[r2SCAN+rVV10] BaZrS3 (barium zirconium trisulfide) (Pm-3m, No. 221) (remark: without LO-TO splitting): maximum zone-center phonon frequency (no LO-TO splitting) = 337 1/cm
[r2SCAN] Ba2RuO2Se2 (C2/m, No. 12) (remark: without LO-TO splitting): maximum zone-center phonon frequency (no LO-TO splitting) = 621 1/cm
[r2SCAN] ZnSe2O5 (zinc diselenite) (Pbcn, No. 60) (remark: without LO-TO splitting): maximum zone-center phonon frequency (no LO-TO splitting) = 895 1/cm
[r2SCAN] Ga2Ti2O7 (P21/c, No. 14) (remark: without LO-TO splitting): maximum zone-center phonon frequency (no LO-TO splitting) = 1011 1/cm
[r2SCAN] Ge(SO4)2 (germanium(IV) sulfate) (R3, No. 146) (remark: without LO-TO splitting): maximum zone-center phonon frequency (no LO-TO splitting) = 1408 1/cm
[PBEsol+U] Li2EuSiO4 (P3121, No. 152) (remark: without LO-TO splitting): maximum zone-center phonon frequency (no LO-TO splitting) = 936 1/cm
[r2SCAN+rVV10] Rb2NaAlAs2 (Ibam, No. 72) (remark: without LO-TO splitting): maximum zone-center phonon frequency (no LO-TO splitting) = 329 1/cm
[r2SCAN+U] In3CrO6 (R-3, No. 148) (remark: without LO-TO splitting): maximum zone-center phonon frequency (no LO-TO splitting) = 668 1/cm
[r2SCAN] Y3(BO3)S3 (P-1, No. 2) (remark: without LO-TO splitting): maximum zone-center phonon frequency (no LO-TO splitting) = 1310 1/cm
[r2SCAN+rVV10] BaIn2P2 (P21/m, No. 11) (remark: without LO-TO splitting): maximum zone-center phonon frequency (no LO-TO splitting) = 291 1/cm
[r2SCAN] GGG garnet (remark: without LO-TO splitting): maximum zone-center phonon frequency (no LO-TO splitting) = 735 1/cm [measured: highest zone-centre phonon = 740.4 cm⁻¹ (295 K, Raman)]
[r2SCAN] CaIn (I4/mmm, No. 139) (remark: without LO-TO splitting): maximum zone-center phonon frequency (no LO-TO splitting) = 199 1/cm
[r2SCAN] NaNbO2F2 (P21/c, No. 14) (remark: without LO-TO splitting): maximum zone-center phonon frequency (no LO-TO splitting) = 938 1/cm
[r2SCAN+U] NiAsO3 (P1, No. 1) (remark: without LO-TO splitting): maximum zone-center phonon frequency (no LO-TO splitting) = 863 1/cm
[r2SCAN+U] Mg2CrSbO6 (P21/m, No. 11) (remark: has imaginary modes; without LO-TO splitting): maximum zone-center phonon frequency (no LO-TO splitting) = 751 1/cm
[r2SCAN] BaBe(PO4)F (Cc) (remark: without LO-TO splitting): maximum zone-center phonon frequency (no LO-TO splitting) = 1116 1/cm
[r2SCAN] LaPtGa (Pnma) (remark: without LO-TO splitting): maximum zone-center phonon frequency (no LO-TO splitting) = 183 1/cm
[r2SCAN] Mg2NiCr3S8 (R-3m) (remark: without LO-TO splitting): maximum zone-center phonon frequency (no LO-TO splitting) = 395 1/cm
[r2SCAN+rVV10] CaIn2As2 (P63/mmc) (remark: without LO-TO splitting): maximum zone-center phonon frequency (no LO-TO splitting) = 233 1/cm
[r2SCAN] Pr2Fe2O3Se2 (I4/mmm, No. 139) (remark: without LO-TO splitting): maximum zone-center phonon frequency (no LO-TO splitting) = 481 1/cm
[r2SCAN] Ca2BeGe2O7 (P-421m, No. 113) (remark: without LO-TO splitting): maximum zone-center phonon frequency (no LO-TO splitting) = 885 1/cm
[r2SCAN] spinel ZnCr2Se4 (remark: without LO-TO splitting): maximum zone-center phonon frequency (no LO-TO splitting) = 300 1/cm [measured: highest zone-centre phonon = 300 cm⁻¹ (cubic normal spinel, single crystal, 295 K, infrared reflectivity)]
[r2SCAN+rVV10] Sr3TaAs3O (Pnma) (remark: without LO-TO splitting): maximum zone-center phonon frequency (no LO-TO splitting) = 676 1/cm
[r2SCAN+rVV10] CsCl-type caesium iodide (Pm-3m, No. 221) (remark: without LO-TO splitting): maximum zone-center phonon frequency (no LO-TO splitting) = 65 1/cm [measured: highest zone-centre phonon = 63.7 cm⁻¹ (give or take 1.7)]
[r2SCAN] CsPr(SO4)2 (caesium praseodymium sulfate) (Pnna, No. 52) (remark: without LO-TO splitting): maximum zone-center phonon frequency (no LO-TO splitting) = 1198 1/cm
[r2SCAN+U] Sr5Mn5O13 (P4/m) (remark: without LO-TO splitting): maximum zone-center phonon frequency (no LO-TO splitting) = 682 1/cm
[r2SCAN+U] VMoF6 (R-3) (remark: without LO-TO splitting): maximum zone-center phonon frequency (no LO-TO splitting) = 603 1/cm
[r2SCAN] YPdAs (Pnma) (remark: without LO-TO splitting): maximum zone-center phonon frequency (no LO-TO splitting) = 215 1/cm
[r2SCAN] BaPtF (R-3m, No. 166) (remark: without LO-TO splitting): maximum zone-center phonon frequency (no LO-TO splitting) = 242 1/cm
[r2SCAN+rVV10] Ca3SbAs (Pmmn, No. 59) (remark: has imaginary modes; without LO-TO splitting): maximum zone-center phonon frequency (no LO-TO splitting) = 261 1/cm
[r2SCAN+rVV10] BaAg2SnSe3S (P1, No. 1) (remark: without LO-TO splitting): maximum zone-center phonon frequency (no LO-TO splitting) = 337 1/cm
[r2SCAN] NaEuVO4 (Cmcm, No. 63) (remark: has imaginary modes; without LO-TO splitting): maximum zone-center phonon frequency (no LO-TO splitting) = 853 1/cm